Relaxed structures from a DFT study of As on Se's site in Bi2Se3 (R-3m)

They can include metastable forms and reference structures, such as a clean host or a free molecule. Learned potentials proposed many of the starting structures, and made any amorphous part.

A periodic cell (AsBi20Se29, charge -1), relaxed in r2SCAN+rVV10:
50
Lattice="-10.3616 3.5894 0 -4.1447 -4.7858 -9.76 -6.217 -5.9823 9.76" pbc="T T T"
Bi -12.467 -2.371 -7.901
Bi -8.285 -2.407 -7.814
Se -14.496 -3.569 -6.304
Se -10.322 -3.585 -6.286
Se -6.193 -3.584 -6.298
Se -12.422 0.003 -6.309
Se -16.568 -4.785 -3.47
Se -12.434 -4.808 -3.483
Se -8.284 -4.808 -3.473
Se -14.498 -1.2 -3.48
Se -10.368 -1.235 -3.469
Se -6.221 -1.212 -3.486
Bi -14.526 -5.988 -1.952
Bi -18.702 -6.015 -1.86
Bi -10.363 -5.992 -1.927
Bi -6.204 -5.998 -1.929
Bi -12.423 -2.399 -1.939
Bi -8.298 -2.394 -1.934
Bi -4.151 -2.394 -1.923
Bi -10.361 1.247 -1.865
Se -16.567 -7.184 -0.004
Se -12.42 -7.171 0.003
Se -8.277 -7.169 -0.002
Se -14.505 -3.592 0
Se -10.358 -3.588 -0.003
Se -6.21 -3.585 -0.003
Se -12.44 -0.008 -0.002
Se -8.296 -0.009 -0.007
Se -4.15 0.007 0.001
Bi -10.356 -8.43 1.86
Bi -16.563 -4.788 1.918
Bi -12.418 -4.786 1.932
Bi -8.293 -4.784 1.935
Bi -14.513 -1.183 1.923
Bi -10.351 -1.191 1.925
Bi -6.19 -1.194 1.946
Bi -2.013 -1.171 1.857
Se -14.495 -5.966 3.482
Se -6.219 -5.978 3.475
Se -10.348 -5.945 3.465
Se -12.432 -2.371 3.468
Se -8.282 -2.37 3.479
Se -4.149 -2.394 3.465
Se -8.294 -7.184 6.306
Se -14.523 -3.597 6.294
Se -10.394 -3.593 6.283
Se -6.221 -3.611 6.301
Bi -12.428 -4.776 7.812
Bi -8.245 -4.81 7.899
As -16.576 -2.393 9.758

A periodic cell (AsBi20Se29, charge +1), relaxed in r2SCAN+rVV10:
50
Lattice="-10.3616 3.5894 0 -4.1447 -4.7858 -9.76 -6.217 -5.9823 9.76" pbc="T T T"
Bi -8.226 -2.367 -7.863
Bi -12.466 -2.432 -7.796
Se -10.408 -3.53 -6.338
Se -12.483 -0.03 -6.298
Se -6.229 -3.526 -6.177
Se -14.332 -3.735 -6.095
Se -12.433 -4.786 -3.454
Se -8.291 -4.74 -3.499
Se -14.517 -1.188 -3.457
Se -10.396 -1.196 -3.462
Se -6.191 -1.175 -3.488
Se -16.674 -4.786 -3.436
Bi -4.111 -2.378 -1.956
Bi -14.523 -5.971 -1.903
Bi -18.682 -5.931 -1.949
Bi -10.341 -5.925 -1.95
Bi -6.246 -5.925 -1.889
Bi -12.425 -2.383 -1.893
Bi -8.296 -2.339 -1.943
Bi -10.457 1.231 -1.827
Se -12.459 -7.161 -0.078
Se -16.6 -7.19 0.001
Se -8.307 -7.201 0.006
Se -14.549 -3.589 0.008
Se -10.339 -3.593 -0.004
Se -6.202 -3.561 -0.014
Se -8.298 0.005 -0.001
Se -3.324 -0.008 0.017
As -0.78 0.01 -0.013
Se -12.419 -0.016 0.083
Bi -10.437 -8.452 1.889
Bi -16.594 -4.833 1.921
Bi -12.424 -4.793 1.899
Bi -8.273 -4.849 1.917
Bi -14.544 -1.244 1.945
Bi -10.358 -1.225 1.903
Bi -6.199 -1.247 1.936
Bi -1.99 -1.336 2.344
Se -8.187 -2.38 3.443
Se -14.493 -6.006 3.473
Se -10.352 -5.96 3.453
Se -6.225 -6.04 3.5
Se -12.451 -2.396 3.457
Se -4.273 -2.477 3.587
Se -10.525 -3.451 6.125
Se -6.069 -3.492 6.126
Se -8.282 -7.238 6.18
Se -14.472 -3.65 6.337
Bi -8.246 -4.645 7.42
Bi -12.421 -4.739 7.782

A periodic cell (AsBi20Se29, charge -1), relaxed in r2SCAN+rVV10 with forces of up to 0.12 eV/Å left:
50
Lattice="-10.3616 3.5894 0 -4.1447 -4.7858 -9.76 -6.217 -5.9823 9.76" pbc="T T T"
Se -4.148 -4.788 -9.75
Bi -12.427 -2.388 -7.816
Bi -8.276 -2.416 -7.831
Se -14.504 -3.57 -6.273
Se -10.368 -3.582 -6.277
Se -6.227 -3.592 -6.27
Se -12.409 0.01 -6.264
As -14.514 -1.214 -3.672
Se -16.577 -4.809 -3.475
Se -12.445 -4.816 -3.473
Se -8.307 -4.783 -3.485
Se -10.362 -1.199 -3.491
Se -6.242 -1.22 -3.483
Bi -6.133 -5.926 -2.035
Bi -4.152 -2.496 -2.033
Bi -12.527 -2.34 -2.036
Bi -18.644 -5.968 -1.897
Bi -14.508 -5.979 -1.912
Bi -10.351 -5.963 -1.898
Bi -8.31 -2.396 -1.916
Bi -10.372 1.194 -1.923
Se -16.584 -7.181 0.005
Se -12.434 -7.182 0.015
Se -8.328 -7.201 0.039
Se -14.5 -3.588 0.002
Se -10.32 -3.6 0.037
Se -6.211 -3.585 0.001
Se -12.427 0.004 -0.001
Se -8.287 0.006 0.007
Se -4.139 0.032 0.031
Bi -10.332 -8.361 1.93
Bi -16.565 -4.769 1.923
Bi -12.43 -4.78 1.912
Bi -8.297 -4.778 1.895
Bi -14.503 -1.197 1.913
Bi -10.363 -1.198 1.915
Bi -6.206 -1.201 1.908
Bi -2.079 -1.194 1.918
Se -10.354 -5.962 3.481
Se -6.18 -5.967 3.472
Se -14.489 -5.943 3.469
Se -12.422 -2.376 3.468
Se -8.279 -2.378 3.464
Se -4.145 -2.384 3.473
Se -8.28 -7.191 6.274
Se -14.5 -3.597 6.315
Se -10.363 -3.603 6.304
Se -6.226 -3.592 6.319
Bi -12.428 -4.805 7.851
Bi -8.296 -4.8 7.857

A periodic cell (AsBi20Se29, charge +1), relaxed in r2SCAN+rVV10:
50
Lattice="-10.3616 3.5894 0 -4.1447 -4.7858 -9.76 -6.217 -5.9823 9.76" pbc="T T T"
Bi -8.367 -2.402 -7.906
Bi -12.499 -2.466 -7.722
Se -14.554 -3.662 -6.287
Se -10.357 -3.608 -6.271
Se -6.303 -3.559 -6.284
Se -12.827 -0.213 -5.789
As -14.269 -1.063 -4.01
Se -16.6 -4.836 -3.481
Se -12.466 -4.799 -3.528
Se -8.298 -4.789 -3.483
Se -10.271 -1.204 -3.528
Se -6.237 -1.187 -3.52
Bi -4.067 -2.404 -2.184
Bi -12.421 -2.273 -2.23
Bi -18.69 -6.025 -1.955
Bi -10.429 -5.948 -1.952
Bi -6.354 -6.055 -1.934
Bi -14.544 -6.013 -1.907
Bi -8.236 -2.403 -1.888
Bi -10.344 1.23 -1.903
Se -8.166 -7.109 -0.149
Se -20.703 -7.181 0.003
Se -16.608 -7.163 0.001
Se -12.377 -7.177 0.048
Se -10.337 -3.613 -0.008
Se -6.176 -3.601 -0.036
Se -12.427 0.012 -0.026
Se -4.144 0.013 0.009
Se -8.272 0.053 0.018
Se -14.601 -3.656 0.122
Bi -16.419 -4.687 1.92
Bi -8.255 -4.735 1.859
Bi -14.455 -1.158 1.937
Bi -10.371 -1.247 1.877
Bi -6.203 -1.217 1.897
Bi -2.099 -1.238 1.852
Bi -12.36 -4.794 1.952
Bi -10.458 -8.431 2.087
Se -10.324 -5.983 3.496
Se -14.479 -5.948 3.462
Se -6.148 -5.926 3.464
Se -12.397 -2.373 3.487
Se -8.274 -2.395 3.453
Se -4.124 -2.364 3.484
Se -8.213 -7.099 6.233
Se -14.499 -3.618 6.265
Se -10.354 -3.583 6.284
Se -6.238 -3.59 6.274
Bi -12.42 -4.782 7.844
Bi -8.282 -4.759 7.856

A periodic cell (AsBi20Se29, atomic moments summing to 0.6 μB), relaxed in r2SCAN+rVV10 with forces of up to 0.10 eV/Å left:
50
Lattice="-10.3616 3.5894 0 -4.1447 -4.7858 -9.76 -6.217 -5.9823 9.76" pbc="T T T"
Se -14.493 -1.2 -9.748
Bi -12.438 -2.399 -7.799
Bi -8.283 -2.431 -7.817
Se -14.508 -3.574 -6.266
Se -10.353 -3.591 -6.272
Se -6.189 -3.601 -6.252
Se -12.442 -0.012 -6.232
As -14.493 -1.213 -3.668
Se -16.574 -4.823 -3.475
Se -12.428 -4.819 -3.469
Se -8.304 -4.793 -3.492
Se -10.364 -1.202 -3.505
Se -6.249 -1.206 -3.502
Bi -6.165 -5.939 -2.07
Bi -4.148 -2.458 -2.065
Bi -12.476 -2.351 -2.059
Bi -18.645 -5.982 -1.896
Bi -14.506 -5.978 -1.888
Bi -10.352 -5.989 -1.895
Bi -8.294 -2.39 -1.919
Bi -10.375 1.205 -1.918
Se -16.56 -7.189 0.028
Se -12.418 -7.172 0.024
Se -8.286 -7.182 0.023
Se -14.534 -3.595 0.013
Se -10.361 -3.595 0.011
Se -6.234 -3.593 -0.022
Se -12.444 -0.001 -0.01
Se -8.307 -0.001 -0.005
Se -4.14 0.019 0.026
Bi -16.572 -4.764 1.943
Bi -12.447 -4.777 1.917
Bi -8.299 -4.769 1.884
Bi -14.514 -1.19 1.906
Bi -10.376 -1.192 1.915
Bi -6.211 -1.206 1.901
Bi -2.075 -1.203 1.913
Bi -10.341 -8.371 1.952
Se -14.51 -5.961 3.474
Se -10.367 -5.958 3.47
Se -6.213 -5.955 3.467
Se -12.446 -2.361 3.465
Se -8.291 -2.368 3.453
Se -4.144 -2.374 3.464
Se -8.285 -7.173 6.259
Se -14.507 -3.598 6.308
Se -10.367 -3.6 6.309
Se -6.215 -3.613 6.32
Bi -12.433 -4.794 7.851
Bi -8.301 -4.795 7.853

A periodic cell (AsBi20Se29, charge +3), relaxed in r2SCAN+rVV10:
50
Lattice="-10.3616 3.5894 0 -4.1447 -4.7858 -9.76 -6.217 -5.9823 9.76" pbc="T T T"
Bi -12.358 -2.431 -7.926
Bi -8.336 -2.307 -7.78
Se -10.347 -3.56 -6.261
Se -6.305 -3.541 -6.26
Se -14.443 -3.456 -6.139
Se -12.678 -0.153 -5.981
As -14.184 -1.514 -4.666
Se -12.426 -4.895 -3.569
Se -10.257 -1.197 -3.535
Se -16.601 -4.776 -3.432
Se -8.302 -4.77 -3.422
Se -6.208 -1.189 -3.429
Bi -12.472 -2.356 -2.47
Bi -18.691 -6.018 -1.938
Bi -14.53 -5.992 -1.914
Bi -10.408 -5.997 -1.939
Bi -8.248 -2.394 -1.871
Bi -10.397 1.222 -1.874
Bi -6.356 -6.03 -1.806
Bi -4.14 -2.237 -1.781
Se -8.191 -7.112 -0.082
Se -10.353 -10.749 0.015
Se -16.6 -7.157 0.015
Se -4.149 -0.102 -0.043
Se -12.431 0.005 0.03
Se -12.413 -7.155 0.052
Se -14.563 -3.64 0.136
Se -6.223 -3.579 0.061
Se -10.387 -3.53 0.086
Se -8.3 0.048 0.084
Bi -16.399 -4.676 1.907
Bi -10.371 -1.37 1.855
Bi -2.099 -1.229 1.9
Bi -12.367 -4.799 2.002
Bi -8.27 -4.786 1.979
Bi -14.462 -1.161 1.986
Bi -6.244 -1.235 2.014
Bi -10.479 -8.41 2.051
Se -14.493 -5.967 3.539
Se -10.345 -5.998 3.55
Se -6.166 -5.966 3.523
Se -12.4 -2.385 3.523
Se -8.319 -2.416 3.521
Se -4.118 -2.36 3.531
Se -8.311 -7.142 6.338
Se -14.549 -3.592 6.259
Se -10.382 -3.573 6.286
Se -6.225 -3.558 6.264
Bi -12.486 -4.729 7.787
Bi -8.278 -4.727 7.826

A periodic cell (AsBi20Se29, charge +2, atomic moments summing to 0.6 μB), relaxed in r2SCAN+rVV10 with forces of up to 0.19 eV/Å left:
50
Lattice="-10.3616 3.5894 0 -4.1447 -4.7858 -9.76 -6.217 -5.9823 9.76" pbc="T T T"
Bi -8.346 -2.38 -7.863
Bi -12.421 -2.44 -7.824
Se -10.343 -3.585 -6.265
Se -6.301 -3.556 -6.281
Se -14.496 -3.475 -6.152
Se -12.699 -0.129 -5.904
As -14.184 -1.347 -4.446
Se -12.445 -4.855 -3.541
Se -10.245 -1.19 -3.535
Se -6.225 -1.204 -3.461
Se -16.601 -4.787 -3.44
Se -8.301 -4.774 -3.424
Bi -12.449 -2.297 -2.382
Bi -4.124 -2.387 -2.002
Bi -18.697 -6.017 -1.941
Bi -14.548 -5.999 -1.911
Bi -10.426 -5.957 -1.921
Bi -8.251 -2.394 -1.854
Bi -10.374 1.224 -1.878
Bi -6.368 -6.029 -1.814
Se -8.195 -7.113 -0.08
Se -4.15 -0.133 -0.07
Se -20.71 -7.168 0.018
Se -16.61 -7.165 0.015
Se -6.2 -3.591 0.022
Se -12.429 -0.006 0.003
Se -12.4 -7.162 0.058
Se -14.579 -3.647 0.135
Se -10.362 -3.537 0.089
Se -8.295 0.057 0.072
Bi -8.283 -4.752 1.947
Bi -16.403 -4.689 1.918
Bi -10.37 -1.265 1.923
Bi -2.094 -1.245 1.877
Bi -12.364 -4.796 1.983
Bi -14.462 -1.158 1.981
Bi -6.221 -1.229 1.964
Bi -10.47 -8.41 2.052
Se -14.485 -6.002 3.488
Se -10.341 -5.992 3.535
Se -6.156 -5.955 3.507
Se -12.403 -2.378 3.524
Se -8.296 -2.393 3.511
Se -4.124 -2.357 3.524
Se -8.283 -7.132 6.304
Se -14.525 -3.606 6.272
Se -10.375 -3.584 6.292
Se -6.24 -3.555 6.292
Bi -12.452 -4.764 7.827
Bi -8.297 -4.749 7.854

A periodic cell (AsBi20Se29, charge +5), relaxed in r2SCAN+rVV10 with forces of up to 0.21 eV/Å left:
50
Lattice="-10.3616 3.5894 0 -4.1447 -4.7858 -9.76 -6.217 -5.9823 9.76" pbc="T T T"
Bi -12.404 -2.474 -7.991
Bi -8.457 -2.284 -7.846
Se -10.398 -3.57 -6.295
Se -14.516 -3.421 -6.183
Se -12.594 -0.144 -6.151
Se -5.974 -3.648 -6.12
As -14.445 -1.226 -5.063
Se -6.195 -1.168 -3.478
Se -16.588 -4.799 -3.446
Se -8.288 -4.824 -3.436
Se -12.412 -4.749 -3.434
Se -10.371 -1.25 -3.403
Bi -10.389 -6.053 -1.971
Bi -18.732 -6.016 -2.025
Bi -14.52 -5.963 -1.949
Bi -8.184 -2.398 -1.915
Bi -10.385 1.232 -1.911
Bi -6.352 -6.043 -1.817
Bi -12.258 -2.436 -1.824
Bi -4.153 -2.229 -1.824
Se -8.175 -7.151 -0.067
Se -4.15 -0.101 -0.074
Se -10.351 -10.733 -0.012
Se -6.234 -3.609 0.039
Se -10.46 -3.518 0.004
Se -8.309 -0.012 0.036
Se -16.529 -7.187 0.125
Se -12.415 -7.185 0.083
Se -12.43 0.026 0.095
Se -14.56 -3.643 0.164
Bi -2.127 -1.251 1.816
Bi -10.399 -8.296 1.861
Bi -16.42 -4.657 1.924
Bi -10.366 -1.329 1.885
Bi -14.46 -1.151 2.022
Bi -6.247 -1.237 1.992
Bi -12.417 -4.81 2.074
Bi -8.192 -4.793 2.061
Se -10.323 -6.006 3.53
Se -12.396 -2.374 3.545
Se -8.312 -2.4 3.533
Se -4.1 -2.337 3.516
Se -14.543 -6.01 3.555
Se -6.185 -5.955 3.582
Se -14.555 -3.62 6.22
Se -6.22 -3.594 6.202
Se -8.325 -7.157 6.309
Se -10.387 -3.558 6.269
Bi -12.486 -4.737 7.75
Bi -8.3 -4.746 7.792

A periodic cell (AsBi20Se29, charge +4, atomic moments summing to 0.6 μB), relaxed in r2SCAN+rVV10 with forces of up to 0.24 eV/Å left:
50
Lattice="-10.3616 3.5894 0 -4.1447 -4.7858 -9.76 -6.217 -5.9823 9.76" pbc="T T T"
Bi -12.435 -2.472 -7.928
Bi -8.449 -2.33 -7.889
Se -10.391 -3.571 -6.29
Se -14.531 -3.463 -6.194
Se -6.005 -3.613 -6.146
Se -12.615 -0.105 -6.094
As -14.497 -1.159 -5.009
Se -16.571 -4.785 -3.451
Se -6.209 -1.194 -3.486
Se -12.415 -4.754 -3.439
Se -8.276 -4.821 -3.444
Se -10.375 -1.247 -3.415
Bi -18.716 -6.005 -2.008
Bi -14.514 -5.978 -1.958
Bi -10.379 -6.024 -1.946
Bi -8.206 -2.399 -1.914
Bi -4.144 -2.367 -1.933
Bi -10.375 1.227 -1.913
Bi -6.315 -6.018 -1.835
Bi -12.278 -2.421 -1.823
Se -8.174 -7.136 -0.056
Se -4.151 -0.121 -0.082
Se -10.341 -10.734 -0.008
Se -6.223 -3.598 0.034
Se -10.467 -3.518 0
Se -8.299 0.006 0.038
Se -16.538 -7.191 0.123
Se -12.41 -7.193 0.069
Se -12.436 0.026 0.064
Se -14.574 -3.643 0.156
Bi -2.12 -1.247 1.817
Bi -10.376 -8.289 1.858
Bi -16.426 -4.673 1.935
Bi -8.205 -4.774 2.044
Bi -10.358 -1.272 1.954
Bi -6.231 -1.221 1.967
Bi -14.459 -1.143 2.013
Bi -12.419 -4.813 2.054
Se -14.534 -6.015 3.532
Se -10.324 -6 3.527
Se -12.404 -2.378 3.547
Se -8.289 -2.384 3.541
Se -4.103 -2.333 3.517
Se -6.189 -5.937 3.566
Se -14.539 -3.616 6.24
Se -6.222 -3.59 6.242
Se -8.314 -7.174 6.296
Se -10.382 -3.577 6.272
Bi -12.469 -4.776 7.778
Bi -8.316 -4.781 7.821

A periodic cell (AsBi20Se29, charge +4, atomic moments summing to 0.6 μB), relaxed in r2SCAN+rVV10 with forces of up to 0.11 eV/Å left:
50
Lattice="-10.3616 3.5894 0 -4.1447 -4.7858 -9.76 -6.217 -5.9823 9.76" pbc="T T T"
Bi -12.306 -2.296 -7.908
Bi -8.283 -2.319 -7.72
Se -14.532 -3.512 -6.51
Se -10.367 -3.515 -6.255
Se -6.222 -3.557 -6.199
Se -12.468 0.017 -6.199
As -14.502 -3.272 -4.056
Se -12.567 -4.67 -3.452
Se -16.414 -4.614 -3.475
Se -6.218 -1.156 -3.493
Se -8.237 -4.79 -3.408
Se -10.417 -1.233 -3.424
Bi -18.805 -6.096 -1.88
Bi -10.242 -6.068 -1.879
Bi -8.257 -2.337 -1.935
Bi -4.164 -2.263 -1.875
Bi -10.411 1.181 -1.936
Bi -14.474 -6.076 -1.726
Bi -6.251 -5.885 -1.699
Bi -12.343 -2.334 -1.671
Se -10.304 -10.673 -0.087
Se -8.298 -7.091 -0.071
Se -4.185 -0.068 -0.121
Se -12.422 -7.17 -0.02
Se -16.584 -7.116 0.021
Se -10.424 -3.55 0
Se -12.439 0.055 0.048
Se -8.3 0.051 0.012
Se -14.535 -3.586 0.117
Se -6.239 -3.539 0.079
Bi -10.365 -1.311 1.887
Bi -2.261 -1.095 1.894
Bi -12.435 -4.774 2.027
Bi -14.496 -1.164 1.975
Bi -6.302 -1.153 1.964
Bi -10.352 -8.361 2.057
Bi -8.251 -4.762 2.064
Bi -16.552 -4.747 2.057
Se -12.418 -2.376 3.52
Se -8.299 -2.353 3.547
Se -4.145 -2.295 3.502
Se -14.539 -5.963 3.589
Se -10.354 -5.956 3.562
Se -6.21 -5.922 3.569
Se -14.592 -3.589 6.231
Se -8.344 -7.18 6.273
Se -6.199 -3.566 6.257
Se -10.4 -3.524 6.27
Bi -8.326 -4.736 7.739
Bi -12.523 -4.735 7.756

A periodic cell (AsBi20Se29, charge +4, atomic moments summing to 0.6 μB), relaxed in r2SCAN+rVV10 with forces of up to 0.14 eV/Å left:
50
Lattice="-10.3616 3.5894 0 -4.1447 -4.7858 -9.76 -6.217 -5.9823 9.76" pbc="T T T"
Bi -12.36 -2.44 -7.958
Bi -8.325 -2.32 -7.772
Se -10.346 -3.566 -6.279
Se -6.176 -3.564 -6.225
Se -14.471 -3.424 -6.12
Se -12.616 -0.138 -6.037
As -14.244 -1.392 -4.84
Se -12.399 -4.784 -3.475
Se -10.307 -1.218 -3.461
Se -6.182 -1.183 -3.474
Se -16.571 -4.777 -3.45
Se -8.267 -4.784 -3.444
Bi -12.327 -2.351 -2.058
Bi -18.679 -6.001 -1.974
Bi -10.369 -6.018 -1.975
Bi -14.51 -5.969 -1.946
Bi -8.188 -2.387 -1.912
Bi -10.37 1.246 -1.9
Bi -6.324 -6.029 -1.82
Bi -4.122 -2.244 -1.817
Se -8.152 -7.105 -0.102
Se -4.132 -0.128 -0.075
Se -20.693 -7.151 -0.005
Se -6.219 -3.581 0.044
Se -10.51 -3.446 -0.024
Se -16.556 -7.185 0.069
Se -12.383 -7.167 0.064
Se -12.429 0.022 0.051
Se -8.288 0.03 0.065
Se -14.569 -3.643 0.157
Bi -10.365 -1.342 1.849
Bi -16.403 -4.687 1.894
Bi -2.082 -1.194 1.888
Bi -10.451 -8.365 1.964
Bi -12.394 -4.805 2.044
Bi -8.207 -4.798 2.019
Bi -6.228 -1.233 2.004
Bi -14.45 -1.141 2
Se -14.513 -5.989 3.547
Se -10.33 -5.996 3.532
Se -6.192 -5.957 3.54
Se -12.394 -2.373 3.525
Se -8.313 -2.408 3.508
Se -4.09 -2.339 3.525
Se -14.533 -3.592 6.235
Se -6.204 -3.567 6.232
Se -8.297 -7.147 6.313
Se -10.361 -3.557 6.271
Bi -12.457 -4.735 7.754
Bi -8.266 -4.737 7.803

A periodic cell (AsBi20Se29, charge +3), relaxed in r2SCAN+rVV10:
50
Lattice="-10.3616 3.5894 0 -4.1447 -4.7858 -9.76 -6.217 -5.9823 9.76" pbc="T T T"
Bi -8.458 -2.375 -7.937
Bi -12.516 -2.483 -7.757
Se -10.372 -3.582 -6.263
Se -14.555 -3.652 -6.235
Se -6.035 -3.559 -6.098
Se -12.692 -0.135 -5.943
As -4.223 -4.378 -4.623
Se -6.267 -1.102 -3.538
Se -16.576 -4.812 -3.415
Se -12.423 -4.782 -3.425
Se -8.257 -4.829 -3.43
Se -10.363 -1.253 -3.393
Bi -4.134 -2.403 -2.364
Bi -18.723 -6.03 -1.971
Bi -14.528 -5.993 -1.91
Bi -10.384 -6.042 -1.936
Bi -8.197 -2.394 -1.881
Bi -10.359 1.224 -1.862
Bi -6.349 -6.049 -1.798
Bi -12.245 -2.454 -1.807
Se -10.441 -3.566 -0.07
Se -20.701 -7.166 0.022
Se -8.175 -7.13 -0.041
Se -6.203 -3.591 0.012
Se -12.444 0.046 0.038
Se -8.289 0.031 0.013
Se -4.148 0.006 0.007
Se -12.368 -7.184 0.116
Se -16.55 -7.177 0.154
Se -14.595 -3.65 0.205
Bi -10.384 -8.283 1.945
Bi -2.072 -1.256 1.891
Bi -6.204 -1.196 1.94
Bi -16.412 -4.661 2.014
Bi -8.156 -4.712 2.01
Bi -10.376 -1.206 1.959
Bi -14.433 -1.107 1.979
Bi -12.41 -4.785 2.078
Se -14.504 -5.974 3.539
Se -10.303 -5.966 3.53
Se -8.262 -2.353 3.529
Se -4.112 -2.326 3.525
Se -6.155 -5.878 3.557
Se -12.414 -2.341 3.556
Se -8.234 -7.085 6.237
Se -14.524 -3.616 6.289
Se -10.361 -3.568 6.312
Se -6.219 -3.622 6.275
Bi -12.432 -4.762 7.878
Bi -8.322 -4.782 7.897

A periodic cell (AsBi20Se29, charge +3, atomic moments summing to 1.2 μB), relaxed in r2SCAN+rVV10 with forces of up to 0.12 eV/Å left:
50
Lattice="-10.3616 3.5894 0 -4.1447 -4.7858 -9.76 -6.217 -5.9823 9.76" pbc="T T T"
Bi -8.445 -2.289 -7.863
Bi -12.485 -2.472 -7.815
Se -10.382 -3.578 -6.269
Se -14.527 -3.557 -6.173
Se -6.034 -3.626 -6.123
Se -12.612 -0.077 -6.101
As -4.184 -4.382 -4.789
Se -6.223 -1.166 -3.463
Se -16.575 -4.801 -3.438
Se -12.393 -4.779 -3.414
Se -8.263 -4.809 -3.44
Se -10.389 -1.235 -3.393
Bi -18.702 -5.978 -1.957
Bi -14.507 -5.977 -1.93
Bi -10.327 -6.017 -1.922
Bi -6.165 -5.962 -1.948
Bi -8.217 -2.398 -1.879
Bi -4.152 -2.326 -1.944
Bi -10.373 1.223 -1.878
Bi -12.284 -2.449 -1.79
Se -4.137 -0.131 -0.088
Se -10.356 -10.74 0.032
Se -8.205 -7.153 0.019
Se -6.224 -3.595 0.03
Se -10.45 -3.533 -0.009
Se -16.527 -7.203 0.136
Se -12.423 -7.19 0.075
Se -14.59 -3.625 0.142
Se -12.439 0.015 0.082
Se -8.311 0.004 0.054
Bi -10.313 -8.256 1.819
Bi -16.473 -4.653 1.923
Bi -2.058 -1.257 1.919
Bi -12.421 -4.789 2.044
Bi -8.217 -4.757 2.033
Bi -10.364 -1.212 2.016
Bi -6.216 -1.214 1.963
Bi -14.466 -1.14 2.004
Se -14.535 -5.998 3.534
Se -10.329 -5.965 3.526
Se -4.119 -2.35 3.533
Se -6.203 -5.934 3.563
Se -12.44 -2.379 3.566
Se -8.269 -2.368 3.556
Se -8.302 -7.149 6.314
Se -14.539 -3.602 6.29
Se -10.377 -3.579 6.301
Se -6.197 -3.595 6.27
Bi -12.459 -4.763 7.836
Bi -8.301 -4.766 7.858

A periodic cell (AsBi20Se29, charge +2, atomic moments summing to 0.6 μB), relaxed in r2SCAN+rVV10 with forces of up to 0.11 eV/Å left:
50
Lattice="-10.3616 3.5894 0 -4.1447 -4.7858 -9.76 -6.217 -5.9823 9.76" pbc="T T T"
Se -14.495 -1.185 -9.717
Bi -8.423 -2.37 -7.895
Bi -12.495 -2.469 -7.747
Se -10.377 -3.592 -6.253
Se -14.539 -3.645 -6.22
Se -6.043 -3.611 -6.079
Se -12.631 -0.087 -6.017
As -4.22 -4.352 -4.598
Se -6.283 -1.11 -3.524
Se -16.565 -4.817 -3.426
Se -12.396 -4.802 -3.411
Se -8.261 -4.823 -3.446
Se -10.402 -1.244 -3.403
Bi -4.162 -2.43 -2.332
Bi -6.16 -5.974 -1.958
Bi -18.692 -5.989 -1.926
Bi -14.497 -5.995 -1.905
Bi -10.319 -6.038 -1.909
Bi -8.226 -2.403 -1.883
Bi -10.375 1.213 -1.871
Bi -12.295 -2.461 -1.798
Se -10.446 -3.556 -0.054
Se -8.21 -7.154 0.021
Se -6.22 -3.581 0.002
Se -12.454 0.033 0.029
Se -8.303 0.022 0.022
Se -4.137 0.014 0.028
Se -12.404 -7.184 0.1
Se -16.525 -7.191 0.161
Se -14.608 -3.627 0.154
Bi -10.308 -8.273 1.896
Bi -6.203 -1.2 1.933
Bi -2.066 -1.234 1.932
Bi -16.472 -4.67 1.988
Bi -8.195 -4.736 1.981
Bi -10.386 -1.205 1.961
Bi -14.455 -1.122 1.957
Bi -12.435 -4.794 2.061
Se -14.524 -5.96 3.54
Se -10.321 -5.95 3.524
Se -6.184 -5.887 3.538
Se -8.272 -2.363 3.516
Se -12.441 -2.349 3.547
Se -4.133 -2.348 3.523
Se -8.25 -7.099 6.248
Se -14.515 -3.597 6.323
Se -10.365 -3.582 6.322
Se -6.202 -3.622 6.304
Bi -12.434 -4.771 7.896
Bi -8.32 -4.789 7.915

A periodic cell (AsBi20Se29, charge +2, atomic moments summing to 0.6 μB), relaxed in r2SCAN+rVV10:
50
Lattice="-10.3616 3.5894 0 -4.1447 -4.7858 -9.76 -6.217 -5.9823 9.76" pbc="T T T"
Se -14.497 -1.193 -9.733
Bi -8.429 -2.387 -7.923
Bi -12.494 -2.468 -7.777
Se -10.381 -3.607 -6.284
Se -14.53 -3.655 -6.232
Se -12.577 -0.072 -6.087
Se -5.99 -3.66 -6.019
As -4.197 -4.412 -4.554
Se -6.278 -1.123 -3.555
Se -16.581 -4.831 -3.459
Se -8.306 -4.834 -3.474
Se -12.403 -4.803 -3.428
Se -10.409 -1.246 -3.423
Bi -4.165 -2.442 -2.351
Bi -6.192 -5.973 -2.039
Bi -10.344 -6.06 -1.918
Bi -18.705 -6.001 -1.949
Bi -14.495 -5.994 -1.922
Bi -8.231 -2.405 -1.909
Bi -10.378 1.204 -1.891
Bi -12.292 -2.468 -1.795
Se -10.441 -3.566 -0.077
Se -8.221 -7.168 0.001
Se -6.233 -3.6 -0.034
Se -12.451 0.028 0.014
Se -8.305 0.005 -0.005
Se -4.137 0.007 0.018
Se -16.517 -7.213 0.144
Se -12.415 -7.194 0.069
Se -14.607 -3.628 0.108
Bi -10.297 -8.297 1.903
Bi -2.059 -1.251 1.939
Bi -10.386 -1.212 1.943
Bi -6.209 -1.218 1.902
Bi -14.462 -1.142 1.92
Bi -12.455 -4.81 2.021
Bi -8.194 -4.755 1.964
Bi -16.492 -4.694 1.978
Se -14.529 -5.971 3.518
Se -10.328 -5.954 3.497
Se -6.186 -5.905 3.517
Se -12.449 -2.364 3.514
Se -8.274 -2.377 3.493
Se -4.139 -2.367 3.498
Se -8.255 -7.112 6.223
Se -14.515 -3.61 6.301
Se -10.367 -3.59 6.3
Se -6.211 -3.638 6.282
Bi -12.431 -4.787 7.866
Bi -8.331 -4.802 7.893
